{"formula": "BiMn₂SbO₆", "sg": "R3, No. 146", "case": "in the ferromagnetic phase", "xc": "DFT-PBE", "remark": "doubtful: it includes the strain energy of another functional's geometry", "heat of formation [eV/atom]": -1.3}
{"formula": "Fe3GeO5", "sg": "Pmn21", "xc": "PBE+U", "heat of formation [eV/atom]": -1.7}
{"formula": "RuNi₃Ge₃Si", "sg": "Pm, No. 6", "xc": "SevenNet-0 (machine-learned potential)", "remark": "doubtful: it relaxed to a cell whose proportions differ from the given one's by over 8%", "heat of formation [eV/atom]": -0.4}
{"formula": "LiAlS₂", "sg": "R3m, No. 160", "xc": "PBE+D3(BJ)", "heat of formation [eV/atom]": -1.3}
{"formula": "GaSe", "sg": "F4̄3m, No. 216", "xc": "vdW-DF-C09", "heat of formation [eV/atom]": -0.2, "lab value": "GaSe (P-6m2): formation enthalpy = -159 kJ/mol (298 K)"}
{"formula": "Sn₃GeSi₂N₈", "sg": "C2, No. 5", "xc": "PET-OMAD-S (machine-learned potential)", "heat of formation [eV/atom]": -0.3}
{"formula": "3C-GeC", "xc": "AM05", "remark": "doubtful: it includes the strain energy of another functional's geometry", "heat of formation [eV/atom]": 0.4}
{"formula": "L12 Ni₃Ge", "sg": "Pm3̄m, No. 221", "xc": "PET-OMat-S (machine-learned potential)", "heat of formation [eV/atom]": -0.3, "lab value": "formation enthalpy = -0.303 eV/atom"}